First-principles data

When Hg<sub>2</sub>TeO<sub>5</sub> (Pna2<sub>1</sub>, #33) is calculated with AMSET (on r²SCAN's bands), the mobility of electrons in the photodiode is 26.5 cm²/(V s) and the mobility of holes in the photodiode is 0.5 cm²/(V s).
We ran r²SCAN on BaNi2F6 (P-31m) (remark: the magnetic order is undecided) and found that its largest atomic moment is 1.72 μB, its magnetisation is 0.34 T and its lead of parallel spins over the best other order is 0.0 meV per magnetic atom.
We ran r²SCAN on Ag<sub>2</sub>GeO<sub>3</sub> (P2<sub>1</sub>2<sub>1</sub>2<sub>1</sub>, #19) and found that its static dielectric constant is 9.6.
We ran Boltzmann equation in r²SCAN+U on ceria (CeO2) (Fm-3m) and found that its share of the lattice thermal conductivity that is tunnelling between modes at 300 K by the Boltzmann equation in r2SCAN+U is 3.71 %, its ratio of the best direction's lattice thermal conductivity to the worst's at 300 K by the Boltzmann equation in r2SCAN+U is 1.00, its lattice thermal conductivity in its worst direction at 300 K by the Boltzmann equation in r2SCAN+U is 13.94 W/(m K), its mean width of the phonons, as a share of their frequency, at 300 K by the Boltzmann equation in r2SCAN+U is 2.23 % and its mean lattice thermal conductivity in r2SCAN+U at 300 K is 13.9 W/(m K). Measurements on it find a thermal conductivity of 12 W/(m K) (ceramic, 300 K).
When C15 HfV2 (Fd-3m) is calculated with PBEsol, the shear modulus is 3 GPa and the Young's modulus is 10 GPa.
We ran r²SCAN on La<sub>5</sub>Si<sub>3</sub> (I4/mcm, #140) and found that its volume is 28.3 Å³/atom. When it is measured, the volume is 28.05 Å³/atom (diffraction).
We ran r²SCAN+U on V<sub>9</sub>O<sub>22</sub> (P-1, #2) and found that its volume is 12.3 Å³/atom.
When cubic double perovskite Sr<sub>2</sub>AlNbO<sub>6</sub> is calculated with r²SCAN+rVV10, the largest acousto-optic figure of merit for longitudinal sound is 0.14 10⁻¹⁵ s³/kg, the largest Brillouin figure n⁷p²/ρv is 14.0 10⁻⁹ m² s/kg, the change of the mean refractive index with pressure is 0.15 10⁻³ per GPa and the largest stress-optic coefficient is 2.10 per TPa.
When AlB2-type TiB2 (P6/mmm) is calculated with r²SCAN, the formation energy is -1.11 eV/atom. Experimentally, it has a formation enthalpy of -1.119 eV/atom (298 K).
We ran first-order quasi-harmonic phonons in HSE06 (with r²SCAN's k-mesh correction) on rhombohedral GaF<sub>3</sub> and found that its share of the positive part of the expansion at 300 K that modes with a negative Grüneisen parameter cancel, by HSE06 is 1 %, its thermal expansion along a at 300 K by HSE06 is 32.8 10⁻⁶/K, its thermal expansion along b at 300 K by HSE06 is 32.8 10⁻⁶/K, its thermal expansion along c at 300 K by HSE06 is 1.6 10⁻⁶/K, its lowest thermal expansion in any direction at 300 K by HSE06 is 1.6 10⁻⁶/K and its highest thermal expansion in any direction at 300 K by HSE06 is 32.8 10⁻⁶/K.
When MgMo<sub>2</sub>O<sub>4</sub> (Fd-3m, #227) is calculated with derived from Berry phases for the Born charges (r²SCAN+U+rVV10), the largest principal Born charge of Mo is 4.19 e.
When RaB<sub>6</sub> (Pm-3m, #221) is calculated with r²SCAN, the net magnetic moment is 0.00 μB/atom.
We ran r²SCAN on V-phase Ti<sub>4</sub>Ni<sub>4</sub>Si<sub>7</sub> and found that its net magnetic moment is 0.00 μB/atom.
When Cu<sub>2</sub>GaAlTe<sub>4</sub> (I-4, #82) is calculated with HSEsol, the formation energy is -0.45 eV/atom.
When a (0001)-oriented surface of BaLa<sub>4</sub>Ti<sub>4</sub>O<sub>15</sub> (P3c1, #158) is calculated with r²SCAN (remark: may be polar), the surface energy is 1.14 J/m2.
When Zr<sub>32</sub>C<sub>31</sub> (Pm-3m, #221) is calculated with r²SCAN, the ratio of the second-greatest to the greatest of the three principal plasma energies is 1, the share of sunlight that a flat surface absorbs is 52 %, the transmittance of daylight through a film 200 nm thick is 0.00 %, the plasmonic quality −ε1/ε2 at 555 nm is 0.00, the reflectance at 555 nm is 44 % and the contrast of the reflectance between polarisations at 555 nm is 0 points.
We ran Boltzmann equation in the hybrid HSE06 on CuCd<sub>2</sub>AlSe<sub>4</sub> (I-4, #82) and found that its share of the lattice thermal conductivity that is tunnelling between modes at 300 K by the Boltzmann equation in HSE06 is 2.53 %, its ratio of the best direction's lattice thermal conductivity to the worst's at 300 K by the Boltzmann equation in HSE06 is 1.18, its lattice thermal conductivity in its worst direction at 300 K by the Boltzmann equation in HSE06 is 3.60 W/(m K), its mean width of the phonons, as a share of their frequency, in HSE06 at 300 K is 2.4 % and its mean lattice thermal conductivity at 300 K by the Boltzmann equation in HSE06 is 4.04 W/(m K).
We ran r²SCAN on In3AlO6 (Ia-3) and found that its bulk modulus is 181 GPa.
We ran r²SCAN on YAgIn<sub>2</sub> (I4/mmm, #139) and found that its plasma energy in r2SCAN is 4.67 eV, its resistivity at 300 K of a square wire 8 nm wide in r2SCAN is 32.4 μΩ cm, its phonon-limited resistivity at 77 K by Ziman's formula in r2SCAN is 3.56 μΩ cm, its Drude lifetime of the electrons at 300 K in r2SCAN is 13.0 fs, its rise of the phonon-limited resistivity with temperature at 300 K in r2SCAN is 0.345 % per K and its ratio of the highest to the lowest resistivity by direction in r2SCAN is 2.01.
When Nb3C (C2221) (no spin) is calculated with r²SCAN, the density is 7.83 g/cm³, the cohesive energy is 7.07 eV/atom and the states at Fermi level is 0.376 per eV per atom.
When AgTaWO6 (Ima2) is calculated with HSE06, the calculated least direct gap is 4.22 eV, the calculated band gap with spin-orbit coupling is 3.85 eV, the density is 6.78 g/cm³ and the energy above competing phases is 19 meV/atom.
We ran PBE0, of the electrons alone, at long wavelengths on Ba<sub>2</sub>HfO<sub>4</sub> (I4/mmm, #139) and found that its birefringence is 0.023 and its refractive index is 1.964.
When Li3ScMg4 (Im-3m) is calculated with r²SCAN, the volume is 22.0 Å³/atom.
We ran r²SCAN on defect chalcopyrite HgIn<sub>2</sub>Te<sub>4</sub> (remark: without LO-TO splitting) and found that its highest zone-center phonon frequency is 173 cm-1.